Relaxed structures from a DFT study of interstitial Zn in ZrSiO4 (I41/amd)

They can include metastable forms and reference structures, such as a clean host or a free molecule. Learned potentials proposed many of the starting structures, and made any amorphous part.

A periodic cell (O168Si42ZnZr42, charge -2), relaxed in r2SCAN with forces of up to 0.12 eV/Å left:
253
Lattice="-13.2452 0 5.988 -6.6226 -13.2452 0 3.3113 3.3113 14.9701" pbc="T T T"
O -4.533 -8.279 0.312
Si -3.305 -4.967 0.755
O -6.623 -12.812 1.159
O -6.625 -10.374 1.151
O -9.925 -12.821 1.822
O -3.296 -6.188 1.82
O -3.297 -3.745 1.82
Si -6.626 -11.589 2.228
Si -6.59 -4.981 2.244
Zr -3.318 -1.664 2.24
O -7.839 -8.279 2.652
O -5.404 -8.273 2.653
O -5.404 -1.667 2.668
O -1.241 -1.615 2.651
O -12.016 -11.623 3.325
O -7.845 -11.579 3.297
O -7.815 -4.976 3.305
O -5.372 -4.974 3.315
Zr -9.92 -11.603 3.746
Si -6.622 -8.267 3.726
Zr -9.908 -4.991 3.739
Si -6.622 -1.671 3.741
Zr -3.253 -4.964 3.772
O -9.927 -9.519 4.157
O -9.921 -7.09 4.157
O -3.295 -7.046 4.174
O -9.936 -2.899 4.171
O -3.313 -2.867 4.166
O -3.32 -0.44 4.174
O -13.247 -9.525 4.807
O -6.647 -9.478 4.799
O -13.247 -7.088 4.814
O -6.609 -7.052 4.798
O -6.614 -2.892 4.807
O -6.62 -0.45 4.808
O -0.019 -0.383 4.812
Zr -13.235 -11.61 5.237
Zr -6.593 -11.548 5.234
Si -9.924 -8.304 5.235
Zr -13.235 -4.994 5.249
Zr -6.585 -4.973 5.23
Si -9.938 -1.677 5.246
Si -3.325 -1.658 5.245
O -17.776 -11.594 5.642
O -15.334 -11.592 5.648
O -11.141 -5.033 5.627
O -8.691 -5.021 5.623
O -11.144 -11.603 5.663
O -8.711 -11.601 5.663
O -4.503 -4.978 5.672
O -2.059 -4.938 5.657
O -15.332 -8.286 6.3
O -11.151 -8.311 6.293
O -8.701 -8.302 6.3
O -4.524 -8.302 6.292
O -11.169 -1.672 6.299
O -8.702 -1.674 6.29
O -4.539 -1.675 6.32
O -2.113 -1.639 6.33
Si -16.556 -11.6 6.718
Si -9.925 -11.611 6.738
Zr -13.232 -8.297 6.73
Zr -6.611 -8.284 6.729
Si -9.915 -5.027 6.692
Si -3.266 -4.995 6.736
Zr -13.231 -1.67 6.74
Zr -6.632 -1.662 6.734
Zr -0.06 -1.62 6.77
O -13.229 -10.382 7.146
O -13.246 -6.201 7.145
O -6.598 -6.197 7.148
O -6.6 0.434 7.14
O -6.652 -10.359 7.174
O -13.221 -3.765 7.164
O -6.612 -3.759 7.154
O 0.02 0.448 7.176
O -9.931 -3.788 7.703
O -16.558 -10.354 7.767
O -9.93 -10.394 7.81
O -9.915 -6.242 7.757
O -3.287 -6.221 7.804
O -3.297 -3.771 7.816
O -9.933 0.443 7.786
O -3.312 0.412 7.809
Si -13.229 -11.599 8.22
Si -6.628 -11.575 8.246
Zr -3.294 -8.388 8.197
Zr -16.549 -8.259 8.221
Zr -9.913 -8.304 8.236
Si -13.234 -4.99 8.235
Si -6.6 -4.98 8.223
Zr -3.333 -1.682 8.249
Zr -9.907 -1.711 8.28
O -14.453 -8.289 8.639
O -12.018 -8.283 8.637
O -7.813 -8.293 8.641
O -7.794 -1.615 8.603
O -5.384 -8.297 8.652
O -12.049 -1.658 8.676
O -5.393 -1.661 8.689
O -1.227 -1.653 8.672
O -18.647 -11.568 9.273
O -14.461 -11.578 9.267
O -12.018 -11.613 9.297
O -14.446 -4.967 9.296
O -11.999 -5.039 9.283
O -7.811 -5.001 9.294
O -5.392 -4.971 9.301
O -1.231 1.638 9.31
O 1.192 1.676 9.339
Zr -16.55 -11.52 9.67
Si -13.232 -8.28 9.718
Si -6.604 -8.286 9.723
Zr -9.911 -4.96 9.682
Zr -3.321 -5.008 9.726
Si -6.64 -1.651 9.738
Si -0.004 -1.67 9.745
Si -13.285 -1.596 9.725
Zr -3.317 1.633 9.736
O -9.732 -2.901 9.92
O -9.908 -0.395 10.048
O -16.563 -9.448 10.083
O -9.87 -7.145 10.094
O -9.919 -9.548 10.158
O -3.303 -7.079 10.151
O -3.315 -2.901 10.164
O -3.306 -0.461 10.161
O -13.194 -9.502 10.778
O -6.624 -9.501 10.804
O -13.267 -7.086 10.804
O -6.605 -7.068 10.8
O -6.645 -2.876 10.805
O -13.341 -2.799 10.813
O 0.004 -0.453 10.818
O -6.681 -0.434 10.814
Zr -13.263 -11.556 11.224
Si -16.544 -8.284 11.215
Si -9.93 -8.311 11.222
Si -3.311 -8.297 11.213
Zr -6.665 -4.97 11.222
Si -3.32 -1.681 11.233
Zr -0.002 1.65 11.228
Zr -13.075 -4.98 11.271
Zn -11.056 -3.146 11.294
O -17.819 -11.383 11.625
O -15.275 -11.308 11.612
O -8.763 -5.018 11.645
O -4.556 -4.986 11.654
O -2.103 -4.988 11.662
Si -9.848 -0.6 11.657
O -4.526 1.622 11.661
O -2.085 1.626 11.658
O 2.083 1.634 11.67
O -11.212 -5.836 11.891
O -11.125 -8.432 12.322
O -15.328 -8.324 12.286
O -8.704 -8.288 12.296
O -4.529 -8.301 12.293
O -4.542 -1.665 12.299
O -2.097 -1.683 12.306
O -11.166 -1.472 12.296
O -8.737 -1.601 12.381
Si -9.907 1.448 12.642
Zr -13.224 -8.268 12.709
Zr -6.626 -8.287 12.719
Si -10.016 -5.114 12.704
Si -3.333 -4.985 12.718
Zr -6.651 -1.658 12.733
Zr -0.003 -1.669 12.736
Si -3.307 1.627 12.726
O -6.62 -10.383 13.146
O -6.645 -3.755 13.145
O -13.196 -10.358 13.168
O -13.393 -6.217 13.209
O -6.642 -6.196 13.154
O -13.229 -3.743 13.189
O -6.675 0.439 13.16
O 0.001 0.419 13.155
O -16.545 -10.483 13.771
O -9.904 -10.414 13.814
O -3.318 -6.204 13.789
O -10.029 -3.831 13.775
O -3.325 -3.764 13.792
O -3.305 0.404 13.797
O -9.76 -6.229 13.902
O -9.965 0.42 14.023
Zr -9.923 -8.31 14.223
Zr -3.312 -8.298 14.208
Si -13.277 -4.982 14.241
Si -6.634 -4.971 14.22
Zr -3.311 -1.673 14.218
Si 0.006 1.644 14.22
Si -6.619 1.663 14.228
Zr -9.928 -1.718 14.315
O -14.462 -8.333 14.648
O -7.832 -8.32 14.647
O -5.399 -8.288 14.641
O -5.399 -1.66 14.646
O -12.012 -8.257 14.654
O -12.034 -1.677 14.661
O -7.839 -1.706 14.692
O -1.215 -1.667 14.651
O -12.042 -5.028 15.302
O -5.401 -4.979 15.279
O -14.474 -4.938 15.335
O -7.828 -4.938 15.319
O -5.388 1.626 15.291
O -1.211 1.639 15.295
O 1.228 1.643 15.285
O -7.816 1.664 15.326
Si -13.242 -8.294 15.713
Si -6.616 -8.296 15.716
Zr -9.933 -5.025 15.709
Zr -3.312 -4.979 15.707
Si -6.601 -1.674 15.733
Zr -9.936 1.634 15.722
Zr -3.306 1.632 15.714
O -16.558 -9.517 16.131
O -9.93 -9.53 16.149
O -3.297 -2.887 16.135
O -3.291 -0.453 16.14
O -9.929 -7.092 16.178
O -9.94 -2.927 16.163
O -9.932 -0.489 16.216
O -13.218 -9.511 16.792
O -13.264 -7.08 16.794
O -6.626 -7.07 16.779
O -13.245 -2.89 16.802
O -6.584 -2.891 16.805
O -6.612 -0.454 16.8
Si -9.928 -8.318 17.228
Zr -13.256 -4.986 17.219
Zr -6.621 -4.983 17.212
Zr -6.622 1.64 17.218
Si -9.931 -1.715 17.253
O -11.163 -4.996 17.645
O -8.712 -4.994 17.646
O -4.529 1.633 17.641
O -8.705 1.636 17.658
O -15.338 -8.31 18.279
O -11.151 -8.312 18.293
O -11.154 -1.717 18.317
O -8.702 -1.721 18.304
Zr -13.244 -8.3 18.706
Si -9.938 -4.993 18.708
Si -9.933 1.629 18.716
O -13.248 -6.203 19.135
O -13.248 -3.761 19.135
O -6.624 2.856 19.138
O -9.932 0.405 19.784
O -9.934 2.853 19.785
Si -13.244 -4.981 20.204
O -12.023 -1.662 20.638

A periodic cell (O168Si42ZnZr42, charge -4), relaxed in r2SCAN:
253
Lattice="-13.2452 0 5.988 -6.6226 -13.2452 0 3.3113 3.3113 14.9701" pbc="T T T"
O -4.516 -8.226 0.309
Si -3.317 -4.952 0.754
O -7.892 -12.409 1.06
O -6.689 -10.247 1.243
O -3.308 -6.168 1.828
O -3.321 -3.74 1.831
O -10.115 -12.833 1.875
Si -6.757 -11.667 2.128
Si -6.623 -4.958 2.247
Zr -3.33 -1.619 2.254
O -7.843 -8.215 2.689
O -5.397 -8.215 2.682
O -5.416 -1.698 2.668
O -1.215 -1.637 2.703
O -12.016 -11.545 3.335
O -5.471 -11.5 3.343
O -7.842 -4.969 3.319
O -5.405 -4.955 3.321
O -7.837 -11.602 3.412
Zr -9.927 -11.6 3.741
Si -6.616 -8.255 3.748
Zr -9.934 -4.984 3.736
Zr -3.307 -4.96 3.74
Si -6.635 -1.668 3.736
O -9.891 -2.899 4.141
O -9.924 -9.497 4.16
O -9.937 -7.064 4.175
O -3.296 -7.029 4.196
O -3.297 -2.881 4.181
O -3.329 -0.444 4.201
O -13.234 -9.485 4.82
O -6.625 -9.461 4.834
O -13.229 -7.05 4.814
O -6.614 -7.038 4.83
O -6.643 -2.883 4.81
O 0.075 -0.485 4.803
O -6.612 -0.444 4.789
Zr -13.247 -11.596 5.242
Zr -6.612 -11.592 5.193
Si -9.938 -8.287 5.24
Zr -13.251 -4.965 5.248
Si -9.944 -1.691 5.232
Zr -6.623 -4.958 5.252
Si -3.311 -1.668 5.256
O -17.634 -11.305 5.529
O -15.314 -11.607 5.576
O -11.144 -11.543 5.648
O -8.711 -11.596 5.706
O -11.153 -4.992 5.656
O -8.716 -4.98 5.67
O -4.531 -4.956 5.673
O -2.089 -4.969 5.68
O -11.157 -8.301 6.316
O -8.72 -8.285 6.316
O -15.321 -8.229 6.314
O -4.516 -8.248 6.335
O -11.178 -1.845 6.258
O -4.529 -1.706 6.322
O -8.722 -1.648 6.302
O -2.098 -1.634 6.335
Si -9.955 -11.589 6.738
Zr -6.616 -8.286 6.737
Si -9.942 -4.99 6.737
Si -3.311 -4.963 6.743
Zr -6.627 -1.62 6.739
Si -16.46 -11.643 6.806
Zr -13.256 -8.336 6.758
Zr -13.286 -1.693 6.815
O -13.271 -3.812 7.136
O -6.446 0.412 7.11
O -13.399 -10.416 7.16
O -6.632 -10.361 7.173
O -13.242 -6.227 7.178
O -6.621 -6.188 7.171
O -6.613 -3.751 7.155
O -0.007 0.429 7.168
Zn -11.595 0.288 7.524
O -9.98 -10.374 7.824
O -16.542 -10.277 7.785
O -9.938 -6.215 7.804
O -3.305 -6.181 7.814
O -9.944 -3.797 7.826
O -3.295 -3.748 7.82
O -3.351 0.43 7.805
O -15.301 -12.383 7.939
Si -13.605 -11.684 8.228
Si -6.667 -11.59 8.235
Zr -16.558 -8.283 8.246
Zr -9.932 -8.284 8.241
Zr -3.281 -8.282 8.24
Si -13.239 -5.001 8.241
Si -6.616 -4.96 8.233
Zr -9.946 -1.676 8.233
Zr -3.315 -1.65 8.238
O -7.839 -8.274 8.646
O -7.798 -1.673 8.641
O -14.457 -8.276 8.706
O -12.021 -8.295 8.667
O -5.389 -8.274 8.664
O -5.372 -1.674 8.687
O -1.22 -1.647 8.67
O -12.023 -2.168 8.792
O -12.175 -11.686 9.267
O -14.463 -4.964 9.311
O -12.031 -5.018 9.331
O -7.837 -4.959 9.301
O -5.393 -4.955 9.302
O -1.276 1.645 9.294
O 1.181 1.66 9.316
O -14.429 -11.135 9.587
Zr -10.068 -11.593 9.699
Zr -16.536 -11.546 9.676
Si -6.62 -8.274 9.723
Zr -3.299 -4.971 9.737
Zr -9.937 -4.949 9.73
Si -6.611 -1.648 9.733
Si 0.003 -1.643 9.734
Si -13.224 -8.274 9.761
Si -13.228 -1.746 9.756
O -3.269 -7.056 10.14
O -9.941 -0.419 10.121
O -16.601 -9.467 10.18
O -9.946 -9.493 10.168
O -9.915 -7.055 10.165
O -9.853 -2.88 10.192
O -3.298 -2.871 10.167
O -3.319 -0.429 10.153
O -6.661 -9.505 10.77
O -13.241 -7.033 10.813
O -6.64 -7.035 10.768
O -6.615 -2.862 10.815
O -6.661 -0.426 10.805
O 0.007 -0.424 10.803
O -13.103 -9.422 10.901
O -13.376 -2.903 10.895
Zr -13.264 -11.538 11.238
Si -16.545 -8.257 11.246
Si -9.917 -8.271 11.244
Si -3.288 -8.285 11.221
Zr -6.631 -4.949 11.221
Si -9.924 -1.627 11.215
Si -3.312 -1.643 11.228
Zr -0.03 1.684 11.222
Zr -13.248 -4.971 11.251
O -8.724 -4.941 11.635
O -2.079 -4.942 11.643
O -4.54 1.668 11.641
O -17.793 -11.592 11.662
O -15.343 -11.634 11.729
O -11.155 -4.955 11.672
O -4.522 -4.967 11.65
O -2.104 1.659 11.654
O 2.084 1.708 11.667
O -4.57 -8.322 12.166
O -15.316 -8.28 12.31
O -8.691 -8.275 12.312
O -11.11 -8.236 12.338
O -11.147 -1.663 12.291
O -8.721 -1.602 12.313
O -4.536 -1.632 12.292
O -2.092 -1.63 12.297
Zr -6.584 -8.227 12.721
Si -9.922 -4.958 12.728
Si -3.296 -4.946 12.721
Zr -13.246 -1.644 12.727
Zr -6.63 -1.626 12.722
Zr 0 -1.635 12.723
Si -9.968 1.646 12.738
Si -3.321 1.667 12.717
Zr -13.185 -8.266 12.758
O -6.727 -6.095 13.067
O -0.02 0.444 13.142
O -13.245 -10.358 13.189
O -6.602 -10.366 13.152
O -13.23 -6.172 13.165
O -13.227 -3.735 13.187
O -6.626 -3.697 13.161
O -6.618 0.433 13.181
O -16.586 -10.372 13.807
O -9.944 -10.363 13.796
O -9.891 -6.175 13.804
O -3.257 -6.14 13.799
O -9.916 -3.739 13.801
O -3.314 -3.701 13.763
O -9.991 0.438 13.831
O -3.343 0.446 13.789
Si -13.227 -4.959 14.241
Si -6.624 -4.944 14.205
Zr -9.935 -1.642 14.224
Zr -3.318 -1.642 14.225
Si -6.64 1.656 14.242
Si -0.026 1.659 14.222
Zr -9.787 -8.28 14.254
Zr -3.267 -8.231 14.351
O -5.42 -7.844 14.373
O -14.421 -8.263 14.645
O -7.692 -8.367 14.693
O -11.964 -8.267 14.667
O -12.02 -1.653 14.652
O -7.85 -1.651 14.655
O -5.406 -1.647 14.65
O -1.228 -1.631 14.652
O -14.451 -4.961 15.302
O -12.001 -4.965 15.303
O -7.826 -4.972 15.3
O -5.397 -4.941 15.265
O -7.867 1.642 15.306
O -1.264 1.64 15.271
O 1.159 1.623 15.322
O -5.418 1.655 15.309
Si -6.269 -8.371 15.72
Si -13.199 -8.274 15.724
Zr -9.907 -4.963 15.726
Zr -3.291 -4.964 15.712
Si -6.625 -1.663 15.723
Zr -9.964 1.67 15.738
Zr -3.326 1.666 15.72
O -16.501 -9.492 16.108
O -9.867 -7.053 16.135
O -9.922 -2.867 16.144
O -3.31 -2.851 16.134
O -3.325 -0.424 16.147
O -9.895 -9.5 16.151
O -9.944 -0.428 16.16
O -13.237 -9.509 16.773
O -6.457 -7.105 16.797
O -13.226 -7.04 16.779
O -13.239 -2.864 16.789
O -6.621 -2.886 16.79
O -6.632 -0.441 16.789
Si -9.897 -8.27 17.216
Zr -13.22 -4.959 17.225
Zr -6.586 -5.023 17.201
Si -9.934 -1.652 17.222
Zr -6.644 1.67 17.23
O -8.686 -4.975 17.643
O -11.115 -4.943 17.628
O -4.541 1.662 17.635
O -8.735 1.678 17.667
O -11.136 -8.266 18.248
O -15.331 -8.289 18.276
O -11.159 -1.666 18.285
O -8.713 -1.655 18.287
Zr -13.245 -8.243 18.741
Si -9.906 -4.958 18.718
Si -9.951 1.694 18.757
O -13.157 -6.102 19.085
O -13.244 -3.702 19.14
O -6.658 2.853 19.141
O -9.977 0.421 19.761
O -9.931 2.892 19.866
Si -13.225 -4.932 20.208
O -12.039 -1.651 20.631

A periodic cell (O168Si42ZnZr42, charge -3, atomic moments summing to 0.8 μB), relaxed in r2SCAN:
253
Lattice="-13.2452 0 5.988 -6.6226 -13.2452 0 3.3113 3.3113 14.9701" pbc="T T T"
O -4.525 -8.239 0.318
Si -3.318 -4.964 0.752
O -7.887 -12.425 1.059
O -6.628 -10.309 1.197
O -3.307 -6.181 1.825
O -3.328 -3.749 1.826
O -10.124 -12.842 1.874
Si -6.77 -11.673 2.151
Si -6.624 -4.968 2.244
Zr -3.347 -1.63 2.251
O -7.84 -8.252 2.675
O -5.4 -8.237 2.681
O -5.424 -1.704 2.665
O -1.229 -1.647 2.683
O -12.029 -11.548 3.336
O -7.843 -4.974 3.316
O -5.406 -4.962 3.318
O -7.859 -11.584 3.41
O -5.499 -11.495 3.37
Zr -9.94 -11.603 3.744
Si -6.62 -8.262 3.747
Zr -9.933 -4.993 3.732
Zr -3.308 -4.965 3.735
Si -6.641 -1.673 3.733
O -9.896 -2.908 4.139
O -9.934 -9.5 4.162
O -9.934 -7.07 4.171
O -3.297 -7.034 4.189
O -3.299 -2.886 4.172
O -3.327 -0.449 4.198
O -13.237 -9.494 4.825
O -6.635 -9.456 4.844
O -13.238 -7.059 4.815
O -6.623 -7.039 4.82
O -6.64 -2.885 4.81
O 0.012 -0.461 4.817
O -6.613 -0.448 4.787
Zr -13.24 -11.6 5.241
Zr -6.625 -11.577 5.207
Si -9.942 -8.289 5.241
Zr -13.249 -4.977 5.248
Zr -6.622 -4.963 5.247
Si -9.944 -1.701 5.226
Si -3.301 -1.675 5.249
O -15.32 -11.591 5.577
O -17.679 -11.49 5.611
O -11.15 -11.547 5.65
O -8.72 -11.592 5.707
O -11.153 -4.994 5.657
O -8.715 -4.98 5.669
O -4.528 -4.963 5.669
O -2.086 -4.963 5.672
O -15.329 -8.253 6.315
O -11.162 -8.299 6.316
O -8.726 -8.285 6.32
O -4.52 -8.249 6.332
O -11.177 -1.824 6.255
O -8.715 -1.652 6.296
O -4.517 -1.709 6.318
O -2.085 -1.658 6.324
Si -9.959 -11.589 6.741
Zr -6.62 -8.283 6.738
Si -9.94 -4.987 6.736
Si -3.307 -4.966 6.738
Zr -6.597 -1.629 6.727
Si -16.411 -11.674 6.835
Zr -13.259 -8.342 6.758
Zr -13.336 -1.689 6.751
O -13.242 -3.792 7.148
O -6.437 0.403 7.109
O -13.398 -10.426 7.16
O -6.636 -10.361 7.177
O -13.246 -6.221 7.172
O -6.623 -6.189 7.168
O -6.608 -3.753 7.152
O -0.009 0.427 7.177
Zn -11.593 0.262 7.481
O -9.986 -10.375 7.827
O -16.552 -10.309 7.79
O -9.94 -6.206 7.81
O -3.301 -6.184 7.811
O -9.939 -3.783 7.82
O -3.295 -3.752 7.817
O -3.345 0.426 7.803
O -15.292 -12.422 7.933
Si -13.581 -11.692 8.231
Si -6.668 -11.59 8.237
Zr -16.56 -8.29 8.245
Zr -9.936 -8.286 8.241
Zr -3.285 -8.283 8.237
Si -13.24 -4.995 8.236
Si -6.615 -4.962 8.23
Zr -9.854 -1.682 8.216
Zr -3.299 -1.655 8.236
O -7.769 -1.695 8.64
O -14.46 -8.282 8.702
O -12.026 -8.294 8.662
O -7.842 -8.276 8.652
O -5.39 -8.274 8.661
O -12.013 -1.826 8.715
O -5.353 -1.677 8.683
O -1.212 -1.656 8.665
O -12.169 -11.689 9.267
O -14.462 -4.966 9.306
O -12.025 -4.982 9.317
O -7.837 -4.958 9.3
O -5.393 -4.96 9.3
O -1.275 1.649 9.299
O 1.18 1.659 9.315
O -14.431 -11.155 9.576
Zr -10.064 -11.598 9.701
Zr -16.542 -11.542 9.69
Si -6.617 -8.277 9.723
Zr -9.934 -4.956 9.731
Zr -3.3 -4.969 9.73
Si -13.245 -1.69 9.742
Si -6.583 -1.654 9.737
Si 0.01 -1.654 9.732
Si -13.227 -8.273 9.758
O -3.276 -7.057 10.145
O -9.92 -0.417 10.1
O -16.602 -9.468 10.177
O -9.953 -9.496 10.166
O -9.921 -7.057 10.164
O -9.89 -2.871 10.167
O -3.295 -2.875 10.163
O -3.311 -0.433 10.154
O -6.64 -9.501 10.779
O -13.237 -7.027 10.804
O -6.626 -7.043 10.775
O -13.294 -2.892 10.834
O -6.6 -2.867 10.815
O -6.652 -0.43 10.801
O 0.009 -0.434 10.8
O -13.113 -9.423 10.898
Zr -13.266 -11.54 11.237
Si -16.548 -8.257 11.245
Si -9.926 -8.275 11.242
Si -3.28 -8.284 11.219
Zr -13.245 -4.965 11.24
Zr -6.629 -4.952 11.221
Si -9.927 -1.622 11.202
Si -3.309 -1.649 11.227
Zr -0.038 1.673 11.216
O -4.525 -4.969 11.65
O -8.725 -4.937 11.63
O -2.083 -4.944 11.639
O -4.544 1.663 11.638
O -17.792 -11.599 11.661
O -15.344 -11.632 11.728
O -11.153 -4.964 11.664
O -2.11 1.659 11.653
O 2.075 1.688 11.654
O -4.529 -8.312 12.226
O -15.319 -8.28 12.309
O -8.698 -8.28 12.309
O -11.116 -8.239 12.338
O -11.149 -1.64 12.278
O -8.721 -1.615 12.297
O -4.534 -1.642 12.292
O -2.09 -1.644 12.299
Zr -6.604 -8.235 12.719
Si -9.924 -4.963 12.725
Si -3.298 -4.948 12.715
Zr -13.24 -1.64 12.722
Zr -6.629 -1.632 12.721
Zr 0 -1.649 12.722
Si -9.968 1.645 12.739
Si -3.328 1.661 12.717
Zr -13.193 -8.265 12.757
O -6.611 -10.37 13.146
O -6.731 -6.106 13.068
O -0.036 0.435 13.133
O -13.249 -10.36 13.186
O -13.232 -6.172 13.158
O -13.23 -3.735 13.166
O -6.625 -3.707 13.161
O -6.625 0.43 13.178
O -16.589 -10.374 13.809
O -9.954 -10.368 13.794
O -9.89 -6.179 13.802
O -3.256 -6.157 13.784
O -9.923 -3.741 13.796
O -3.312 -3.72 13.775
O -9.987 0.435 13.83
O -3.348 0.438 13.787
Si -13.229 -4.956 14.231
Si -6.627 -4.953 14.205
Zr -3.319 -1.651 14.224
Zr -9.933 -1.648 14.218
Si -6.646 1.653 14.238
Si -0.052 1.651 14.209
Zr -9.803 -8.286 14.254
Zr -3.326 -8.236 14.269
O -5.436 -7.854 14.381
O -14.428 -8.266 14.65
O -12.016 -1.662 14.647
O -7.851 -1.661 14.65
O -5.407 -1.656 14.647
O -1.226 -1.649 14.648
O -7.7 -8.376 14.687
O -11.973 -8.272 14.668
O -14.451 -4.961 15.297
O -12.005 -4.964 15.297
O -7.828 -4.977 15.302
O -5.396 -4.963 15.262
O -7.871 1.642 15.305
O -5.426 1.649 15.307
O -1.281 1.633 15.266
O 1.135 1.615 15.307
Si -6.29 -8.381 15.726
Si -13.204 -8.279 15.727
Zr -9.913 -4.968 15.724
Zr -3.296 -4.979 15.714
Si -6.627 -1.673 15.719
Zr -9.968 1.661 15.731
Zr -3.337 1.658 15.716
O -16.513 -9.496 16.12
O -9.878 -7.059 16.134
O -9.925 -2.875 16.145
O -3.313 -2.868 16.136
O -3.326 -0.437 16.141
O -9.904 -9.505 16.15
O -9.942 -0.436 16.156
O -13.243 -9.51 16.784
O -6.47 -7.113 16.795
O -13.23 -7.049 16.787
O -13.235 -2.875 16.79
O -6.621 -2.897 16.787
O -6.638 -0.451 16.786
Si -9.909 -8.276 17.215
Zr -13.228 -4.972 17.224
Zr -6.596 -5.03 17.202
Si -9.935 -1.658 17.221
Zr -6.644 1.657 17.223
O -11.129 -4.965 17.637
O -8.696 -4.979 17.643
O -4.547 1.652 17.633
O -8.738 1.667 17.667
O -15.325 -8.285 18.286
O -11.147 -8.279 18.251
O -11.158 -1.669 18.288
O -8.716 -1.659 18.291
Si -9.915 -4.969 18.72
Si -9.964 1.68 18.738
Zr -13.243 -8.272 18.75
O -13.216 -6.145 19.114
O -13.239 -3.728 19.139
O -6.644 2.841 19.134
O -9.996 0.427 19.77
O -9.965 2.887 19.84
Si -13.236 -4.952 20.213
O -12.035 -1.653 20.633
